Calculated properties

Q: What does DFT-r2SCAN give for Cu2GaAlSe4 (Aem2) (+3.6% biaxial strain in the (001) plane)?
A: The mean atomic volume is 22.4 A^3/atom.

Task: estimate the MACE-MPA-0+D3(BJ) (machine-learned potential) result for C6H4BrNO3 (No. 14) (under an applied pressure of 1 GPa).
Answer: mean atomic volume 12.4 A^3/atom
Experimentally, C6H4BrNO3 (P21/c) at ambient pressure has a volume of 12.58 Å³/atom (293 K, diffraction).

Task: estimate the DFT-PBEsol result for PtAg6 intermetallic (No. 166) (under an applied pressure of 10 GPa).
Answer: mean atomic volume 15.4 A^3/atom

Task: estimate the DFT-PBEsol result for potassium nickel chloride (K2NiCl4) (No. 139) (remark: doubtful).
Answer: mean atomic volume 24.0 A^3/atom